At the DFT-PBEsol level, ScYN2 (P2/m) shows a ρ_calc of 5.268 g cm⁻³, an average nearest-neighbor distance of 2.313 Å, a cell parameter a of 5.722 Å, a b of 3.306 Å, a length of lattice vector c of 10.96 Å and a lattice parameter β (conventional cell) of 100.1 deg.
At the DFT-PBEsol level, MgScSe2I (I-4m2) (at 1.5 GPa) (remark: without LO-TO splitting) shows an ω_max(Γ) of 309 1/cm.
At the DFT (LDA) level, a freestanding sheet of PtSe2 (at the lattice parameters of PtS2) shows a conduction band minimum below the vacuum level of 4.23 eV.
According to rev-vdW-DF2, Sn2Si4C3Ge3 (P3m1) (+3.6% equibiaxial strain in (0001), other strain components zero) has an average nearest-neighbor distance of 2.193 Å and a first-shell Ge bond distance (max.) of 2.463 Å.
At the DFT-PBEsol level, Nb3WC2 (Cm) (+0.5% uniaxial strain along [001]) shows a DOS near E_F (about ±0.2 eV) of 0.387 states/eV per atom, an energy relative to the unstrained structure of 0.362 meV atom⁻¹ and a uniaxial stress (+ tensile, − compressive) of 1.939 GPa.
According to EAM (force field), Cu2AuAg (Pmm2) has a V/N of 14.7 Å3/atom.
At the BLYP level, MgHg2ZnO4 (Pmmm) shows a calculated band gap E_g of 0.00 eV.
According to DFT-PBE, BaSnO2 (P4mm) (remark: doubtful) has a harmonic mean of the directional hole effective masses of 0.866 m0.
At the PET-OMAD-S (machine-learned potential) level, Ag2YPS4 (C2/m) (remark: without LO-TO splitting) shows an ω_max(Γ) of 297 1/cm.
At the PET-OMAD-S (machine-learned potential) level, a freestanding sheet of ZnWO4 (biaxial strain ε_∥ = +2%) shows an energy relative to the unstrained structure of 7.517 meV atom⁻¹ and a mean in-plane stress (σ_xx + σ_yy)/2 (negative in compression) of 3.091 N/m.
At the optB88-vdW level, Nb3W4 (Cm) (sheared by +3% between the [010] and [001] axes) (remark: doubtful: the differences between the cells may be largely numerical noise or rounding) shows a DOS near E_F (about ±0.2 eV) of 0.534 states/eV per atom.
At the PBE+U level, RbCr2Mn2O8 (C2/m) shows a cell parameter a of 14.00 Å, a b of 2.994 Å, a length of lattice vector c of 9.790 Å and a lattice parameter β (conventional cell) of 133.3 deg.
According to SCAN, Al2PAs (R3m) has a harmonic mean of the directional hole effective masses of 0.302 m0.
According to DFT-PBEsol, wurtzite InAs (P63mc) (-3% equibiaxial strain in (0001), other strain components zero) has an energy relative to the unstrained structure of 22.96 meV atom⁻¹ and an average in-plane stress (tensile positive) of -4.624 GPa.
At the PET-OMat-S (machine-learned potential) level, Ru2Ni2CuAl5 (P2/m) shows an incompressibility of 163 GPa.
According to HSE06@PBE, a sheet of In2SeS has a calculated band gap E_g of 2.21 eV.
According to PBEsol+U, Mg4MnO5 (R-3m) (+1.6% [0001] uniaxial strain, lateral dimensions fixed) has a largest single-site spin moment (m_max) of 4.653 μB.
According to GFN1-xTB (tight binding), InGaP2 (P3m1) ((0001) biaxial strain, ε = -3%) has an energy relative to the unstrained structure of 19.79 meV atom⁻¹ and an average in-plane stress (tensile positive) of -4.550 GPa.
According to DFT-PBEsol, CeYCo6B4 (P6/mmm) ((0001) biaxial strain, ε = +1.5%) has a DOS near E_F (about ±0.4 eV) of 0.627 states/eV per atom and an average in-plane stress (tensile positive) of 5.111 GPa.
At the DFT-PBE level, Li16Nb2N8O (R-3) (-0.8% biaxial strain in the (0001) plane) shows an electron effective mass m* of 1.04 m0.
According to rev-vdW-DF2, Sn5CdO6 (P4mm) has a formation enthalpy of -1.32 eV atom⁻¹.
At the rVV10 level, α-GeTe shows an incompressibility of 33 GPa. Measurements on it find a bulk modulus of 38.7 GPa (rhombohedral, ceramic, 300 K, derived from ultrasonic sound velocities).
At the TPSS level, BaSrHfSnO6 (Pmmm) (remark: doubtful: it includes the strain energy of another functional's geometry) shows a formation enthalpy of -2.91 eV atom⁻¹.
At the rigid-ion Morse (force field) level, ZrSiO4 (P4/nbm) (sheared by +4.5% between the [100] and [001] axes) shows an energy relative to the unstrained structure of 8.014 meV atom⁻¹ and a shear stress σ_s of 5.772 GPa.
At the HSE06@PBE level, Ga3AlAs4 (P3m1) shows a calculated direct band gap of 1.370 eV. Measurements on Ga0.75Al0.25As (alloy, F-43m) find a band gap of 1.81 eV (film, 300 K, direct, reflectivity).
At the PET-OMat-S (machine-learned potential) level, Ag3AuCl4 (I4/mmm) shows a Voigt–Reuss–Hill shear modulus of 4.96 GPa, a VRH-averaged elastic modulus E of 14.25 GPa, a c11 of 61.86 GPa, a c12 of 56.57 GPa, a c13 of 33.21 GPa and a c33 of 29.37 GPa.
At the PET-MAD-S 1.6 (machine-learned potential) level, Zr3TiN2 (Pm) shows a V/N of 15.1 Å3/atom.
At the PET-OMAD-S+D3(BJ) (machine-learned potential) level, CaCdBr4 (P2/m) (+1.5% strain applied along the [001] axis) shows an energy relative to the unstrained structure of 0.618 meV atom⁻¹ and a uniaxial stress (+ tensile, − compressive) of 0.471 GPa.
According to SevenNet-0 (machine-learned potential), ZrAs (Fm-3m) has a polycrystalline longitudinal elastic wave velocity v_l of 5.271 km s⁻¹, a polycrystalline shear wave velocity of 2.553 km s⁻¹ and a Debye temperature (elastic) of 311.7 K.
At the DFT-PBEsol level, Ga7AlP8 (P-4m2) (+2.4% biaxial strain in the (001) plane, other dimensions held) shows an electron effective mass m* of 0.32 m0.
According to PBE+D3(BJ), Bi4Se3Te3 (Pm) ((001) biaxial strain, ε = +1.5%) (remark: doubtful: the k-points may have missed a band edge, or a crossing of bands) has an electron effective mass m* of 0.15 m0.
At the DFT-PBEsol level, ZnN2H4Te (P21) shows a formation enthalpy of -0.26 eV atom⁻¹.